Compound  Space group  Case  Theory  Remark  Result  observed
CdPbSrO2ICl  No. 8  -  PBEsol  without LO-TO splitting  highest Γ-point phonon frequency 513 cm⁻¹  -
Al3ZnRu2  No. 65  -  r2SCAN  -  theoretical density 7.122 g/cm3; mean nearest-neighbor separation 2.560 Å; lattice constant a 4.174 Å; b-axis lattice constant 12.66 Å; unit cell dimension c 3.074 Å; average nearest-neighbor distance at the 14-coordinate Zn site 2.785 Å  -
Ni2Mo3Ta  No. 42  -  PBEsol  -  Debye temperature ΘD from the average sound velocity 432.0 K  -
InLuSi2O7  No. 5  -  PBEsol  -  E_f -2.82 eV atom⁻¹  -
AuRbCs3I2Cl  No. 6  -  RS-DDH  -  calculated electronic band gap 5.17 eV  -
AlGa2Ta  No. 119  -  PBEsol  -  Debye temperature ΘD from the average sound velocity 434.3 K  -
baddeleyite-type TiO2  -  -  PET-OMat-S (machine-learned potential)  -  V/N 10.0 A^3/atom  volume 8.68 Å³/atom (diffraction)
CdP2  No. 98  -  AM05  -  V/N 21.6 A^3/atom  CdP2 (Pna21): volume 23.07 Å³/atom (diffraction)
Al2BiLaO6  No. 146  -  r2SCAN  doubtful: two programs disagree under PBEsol  birefringence (ne − no) -0.047  -
NiCoLaP2  No. 119  under biaxial strain of -1% in the (001) plane  r2SCAN  -  frequency of the lowest Γ-point optical mode (negative values denote imaginary frequencies) 114.2 cm⁻¹  -
Ca2Ga2In  Immm  -  r2SCAN  -  D(E) averaged from about 0.2 eV below to about 0.2 eV above EF 0.559 states/eV per atom; free-carrier plasma energy averaged over all directions 5.267 eV; product of resistivity and electron mean free path, averaged over directions 14.56 10⁻¹⁶ Ω m²  -
Ba4Sb2O  No. 107  -  LC-ωPBE  -  V/N 36.0 A^3/atom  Ba4Sb2O (I4/mmm): volume 33.55 Å³/atom (diffraction)
ZnIn2SnO6  R3  -2.4% uniaxial strain along [0001]  PBEsol+D3  -  calculated Eg^dir 1.135 eV  -
ordered Mg0.6Hg0.4Te  No. 160  -  r2SCAN  -  frequency of the lowest Γ-point optical mode (negative values denote imaginary frequencies) 16.69 cm⁻¹  -
Ti2Si5C7  No. 160  -  HSE06  -  E_f -0.22 eV atom⁻¹  -
Sn2CuAu2Co  No. 71  uniaxial strain ε = +0.75% along [100]  PET-OMat-S (machine-learned potential)  not the ground state  V/N 18.2 A^3/atom  -
AgCo2Zr2  No. 71  under biaxial strain of -0.75% in the (001) plane  AM05  -  D(E) averaged from about 0.2 eV below to about 0.2 eV above EF 0.922 states/eV per atom; spin polarization near the Fermi level -2.65 %; maximum site-projected spin moment 0.219 μ_B  -
WSi2C3  No. 44  uniaxial strain ε = -0.75% along [001]  HSE06  -  D(E) averaged from about 0.2 eV below to about 0.2 eV above EF 0.225 states/eV per atom; elastic strain energy 0.513 meV per atom; uniaxial stress (+ tensile, − compressive) -1.985 GPa  -
AlGa2BP4  No. 156  under biaxial strain of +3% in the (10-10) plane  r2SCAN+rVV10+SOC  -  V/N 18.9 A^3/atom  -
Ru2WTa2  No. 107  at the lattice parameters of Ta2WMo2  r2SCAN  -  ρλ product along [001] 10.28 10⁻¹⁶ Ω m²  -
InCuY  No. 194  -  MACE-MPA-0 (machine-learned potential)  -  V/N 21.9 A^3/atom  -
NiIrV6  No. 200  -  PBEsol  -  K0 237 GPa  -
Cu4SrBaO4  No. 119  -  PBEsol  -  static dielectric constant 20.2  -
Mg2TaN3  C2/c  -  r2SCAN  -  lattice constant a 9.464 Å; b-axis lattice constant 6.158 Å; unit cell dimension c 5.682 Å; theoretical density 6.138 g/cm3; mean nearest-neighbor separation 2.008 Å; conventional unit cell angle β 117.4 degrees  -
Au3Si  No. 221  -  vdW-DF-cx  -  D(E) averaged from about 0.2 eV below to about 0.2 eV above EF 0.353 states/eV per atom; mean carrier speed at the Fermi energy 8.123 10⁵ m/s  -
ZrTiY  No. 156  -  PBEsol+DMFT  -  calculated electronic band gap 0.00 eV  -
Ag2CaSiSeS3  No. 1  -  PBEsol  doubtful  mean high-frequency relative permittivity 7.609; n_avg (long-wavelength limit, mean over directions) 2.759  -
V2S3  No. 167  under 4 GPa pressure  HSE06  -  calculated electronic band gap 0.00 eV  -
Ca2MgO3  P-3m1  -  RPA@r2SCAN  -  E_f -3.10 eV atom⁻¹  -
PtTiS3Se  No. 156  under biaxial strain of +0.8% in the (0001) plane  rVV10  -  calculated electronic band gap 0.00 eV  -
ZnSiN2  I-42d  at 1.5 GPa  r2SCAN  -  lattice constant a 4.434 Å; unit cell dimension c 8.282 Å; theoretical density 4.955 g/cm3; mean nearest-neighbor separation 1.816 Å; shortest center-to-vertex distance in the Si coordination polyhedron 1.743 Å; longest Si bond length in the first coordination shell 1.743 Å  -
ZnMgCdSSe2  No. 9  uniaxial strain ε = +1.5% along [010]  r2SCAN  -  lattice constant a 7.091 Å; b-axis lattice constant 12.51 Å; unit cell dimension c 7.079 Å; theoretical density 4.378 g/cm3; mean nearest-neighbor separation 2.437 Å; shortest center-to-vertex distance in the Zn coordination polyhedron 2.344 Å  -